[HSE06] SnSi2Ge4C [Pm]: volume = 20.2 Å³/atom
[SOGGA] Na2NiPd2 intermetallic [C2/m]: volume = 18.9 Å³/atom
[MS-B86bl] Al2PSb [R3m], at 2 GPa: volume = 24.5 Å³/atom
[BEEF-vdW] Zr2GeSiO8 [C2/m]: volume = 11.0 Å³/atom
[PET-OMAD-S+D3(BJ) (machine-learned potential)] indium gallium aluminum phosphide (InGa3Al2P6) [C222]: volume = 20.5 Å³/atom
[PBEsol] Au2AsPO8 [C2], +3.6% axial strain in the [010] direction: volume = 15.3 Å³/atom
[PET-MAD-S 1.6 (machine-learned potential)] BeZn2S2Te [Imm2]: volume = 20.5 Å³/atom
[r2SCAN+D3(BJ)] gold silicide (Au4Si) [I-42m], -3% axial strain in the [110] direction: volume = 17.6 Å³/atom
[HSE06] zinc gallium tin nitride (ZnGa2SnN4) [I-4]: volume = 12.4 Å³/atom
[GAM] In4Al4NAs7 [R3m], under an applied pressure of 3 GPa: volume = 24.2 Å³/atom
[PBEsol] Ca2CdSO6 [R-3]: volume = 11.1 Å³/atom
[r2SCAN-L] TiMo3Si2C6 [P3m1], -1.5% axial strain in the [0001] direction: volume = 12.0 Å³/atom
[r2SCAN] Sn5Se3Te2 [C2/m]: volume = 29.2 Å³/atom
[PBEsol] zinc scandium sulfide (ZnScS2) [R-3m]: volume = 16.9 Å³/atom
[PBEsol] CuPt intermetallic [P4/mmm]: volume = 13.3 Å³/atom
[PBEsol] MgZn3O4 [Amm2]: volume = 12.3 Å³/atom
[PET-OMat-S+D3(BJ) (machine-learned potential)] Ti3PtS4Se2Te2 [P1]: volume = 20.5 Å³/atom
[r2SCAN] Ni6GeSi2 [P-62m]: volume = 11.0 Å³/atom
[r2SCAN] titanium telluride (TiTe) [Pnma]: volume = 21.6 Å³/atom; vs expt.: TiTe (P63/mmc): volume = 20.34 Å³/atom (diffraction)
[LDA] In3GaP3As [Cm], +2.4% biaxial strain in the (001) plane: volume = 24.8 Å³/atom
[vdW-DF3-opt1] wurtzite BAs [P63mc]: volume = 13.8 Å³/atom; vs expt.: BAs (F-43m): volume = 13.63 Å³/atom (diffraction)
[HSE06] GaAl2NP2 [P3m1]: volume = 16.8 Å³/atom
[r2SCAN] RbKLaYO4 [P2/m]: volume = 17.8 Å³/atom
[r2SCAN+rVV10] Hf5Al2 intermetallic [C2/m], under an applied pressure of 6 GPa: volume = 19.0 Å³/atom